Computed values

Within DFT-r2SCAN, the hafnium copper silver germanide Hf4CuAg3Ge8 (space group I-42m, tetragonal) is found to have a theoretical density of 10.11 g/cm^3, an average nearest-neighbor distance of 2.699 angstrom, an a-axis length of 5.401 angstrom, a lattice parameter c of 18.95 angstrom, an average distance between Cu and its 8 nearest neighbours of 2.674 angstrom and an average distance between Ag and its 8 nearest neighbours of 2.698 angstrom. Within DFT-r2SCAN, Ta5WAs6 (space group Amm2) is found to have a theoretical density of 12.68 g/cm^3, an average nearest-neighbor distance of 2.593 angstrom, an a-axis length of 12.49 angstrom, a lattice parameter b of 3.451 angstrom, a lattice parameter c of 9.348 angstrom and an average distance between W and its 5 nearest neighbours of 2.602 angstrom. Within DFT-PBEsol, Fe6Mn2Co intermetallic (space group R-3, rhombohedral) is found to have a theoretical density of 8.610 g/cm^3, an average nearest-neighbor distance of 2.397 angstrom, an a-axis length of 6.828 angstrom, a lattice parameter c of 7.221 angstrom, an average distance between Co and its 8 nearest neighbours of 2.423 angstrom and an average distance between Mn and its 8 nearest neighbours of 2.406 angstrom. Within DFT-r2SCAN, Ge3Ru4Si3 (space group C222, orthorhombic) is found to have a theoretical density of 8.075 g/cm^3, an average nearest-neighbor distance of 2.372 angstrom, an a-axis length of 7.988 angstrom, a lattice parameter b of 8.021 angstrom, a lattice parameter c of 9.069 angstrom and an average distance between Ge and its 2 nearest neighbours of 2.386 angstrom. marcasite-type ruthenium diphosphide (space group Pnnm, orthorhombic) was studied in DFT-r2SCAN, where its theoretical density equals 6.198 g/cm^3, its average nearest-neighbor distance equals 2.272 angstrom, its a-axis length equals 5.111 angstrom, its lattice parameter b equals 5.899 angstrom, its lattice parameter c equals 2.897 angstrom and its mean nearest-neighbour (NN) separation for phosphorus equals 2.230 angstrom. Experimentally, it has a density of 6.26 g/cm³ (loellingite, 298 K) and a = 5.117, b = 5.891, c = 2.871 Å (diffraction, on the paper's own axes). CaNi3CuAg (space group Amm2) was studied in DFT-r2SCAN, where its theoretical density equals 7.181 g/cm^3, its average nearest-neighbor distance equals 2.527 angstrom, its average distance between Cu and its 6 nearest neighbours equals 2.488 angstrom and its average distance between Ag and its 6 nearest neighbours equals 2.550 angstrom. Within DFT-r2SCAN, Pd6Ag7Hg (space group C2) is found to have a theoretical density of 11.50 g/cm^3, an average nearest-neighbor distance of 2.823 angstrom, an a-axis length of 4.918 angstrom, a lattice parameter b of 20.00 angstrom, a lattice parameter c of 4.919 angstrom and a β angle of the conventional unit cell of 107.9 degrees. CoRuCu10 intermetallic (space group Cm, monoclinic) was studied in DFT-r2SCAN, where its theoretical density equals 9.397 g/cm^3, its average nearest-neighbor distance equals 2.502 angstrom, its a-axis length equals 5.019 angstrom, its lattice parameter b equals 8.392 angstrom, its lattice parameter c equals 6.757 angstrom and its β angle of the conventional unit cell equals 98.97 degrees.